Q: What does r2SCAN meta-GGA give for the In_Pb defect (site 2 of 2) in rhombohedral O6Pb2SnTi [R3] (1 of 8 replaced) (remark: doubtful: a label or description may not fit the structure that was computed)?
A: The mean distance from the doped site to its 3 nearest neighbours is 2.084 Å and the change in volume per atom is -3.643 %.

Q: What does HSE06 hybrid DFT give for Au substituting for Pt (next to 5 Al and 7 Pt) in Pt5Al3 [Pbam] (1 in 20)?
A: The substitution energy is 1.33 eV.

Q: What does DFT (PBEsol) give for trigonal CuMgP2Y [P3m1] (remark: without LO-TO splitting)?
A: The top optical phonon is 377 cm⁻¹.

Measurements on SrO2 (I4/mmm) find a volume of 13.76 Å³/atom (diffraction).
Q: What does HSE06 hybrid DFT give for SrO2 [C2/c]?
A: The volume is 15.1 Å³ per atom.

Q: What does MACE-MPA-0 (machine-learned potential) give for the Sb_In^0 defect (next to 1 As and 3 Sb) in triclinic Al4AsIn2Sb5 [P1] (24-atom supercell, referenced to the pure elements)?
A: The defect formation energy is 0.88 eV.

Task: estimate the DFT (PBEsol) result for triclinic AsIn2P [P1].
Answer: theoretical gap between filled and empty levels 0.060 eV

Q: What does r2SCAN-L give for a (0001) slab of rhombohedral magnesium bismuthide [R-3c] (11.5 Å thick film)?
A: The ionization potential is 5.13 eV.

Q: What does r2SCAN meta-GGA give for monoclinic Ga3Ir2La2 [C2/m]?
A: The density is 10.00 g/cm³, the mean distance to the nearest neighbour is 2.728 Å, the lattice constant a is 10.72 Å, the lattice constant b is 4.147 Å, the lattice constant c is 7.322 Å and the β of the conventional cell is 117.2 °.

Task: estimate the r2SCAN meta-GGA result for Hf substituting for Nb (site 1 of 5) in Nb5V3C3N5 [P3m1] (5% Hf).
Answer: lattice constant a 2.927 Å, lattice constant c 22.23 Å, mean distance from the doped site to its 6 nearest neighbours 2.254 Å and change in volume per atom 0.351 %

Task: estimate the HSE06 hybrid DFT result for the (110) surface of Ta2WMn [Fm-3m] (6.6 Å film) (remark: doubtful).
Answer: net moment 0.50 μB per atom

Task: estimate the HSE06 hybrid DFT result for monoclinic Pb8SSe6Sn2Te3 [Pm] (remark: doubtful: it includes the strain energy of another functional's geometry).
Answer: energy of mixing from Pb4SnSe3Te2 and Pb4SnSe3S2 in the R3m structure 7.477 meV/atom

Task: estimate the r2SCAN meta-GGA result for a (100)-oriented film of AlIr4 (film thickness ~9 Å, {310}-oriented with respect to the parent cubic axes, Co in place of the outermost Ir).
Answer: net moment 0.29 μB per atom

Q: What does PET-OMAD-S (machine-learned potential) give for orthorhombic AsBi3Ga3In [Pmm2]?
A: The volume is 30.7 Å³ per atom.

Task: estimate the PET-OMat-S (machine-learned potential) result for the Cu_Pt defect in orthorhombic O6Pt2RhZn [Cmmm] (1 of 6 replaced).
Answer: substitution energy 0.47 eV

Q: What does DFT (PBEsol) give for a (110) slab of tetragonal CrW2 [I4/mmm] (10.8 Å thick film)?
A: The theoretical band gap is 0.00 eV.

Q: What does r2SCAN meta-GGA give for triclinic Ba4Ni7P12Pt [P-1] (remark: doubtful: it includes the strain energy of another functional's geometry)?
A: The energy of mixing from BaPt2P3 and BaNi2P3 in the P21/c structure is 2.347 meV/atom.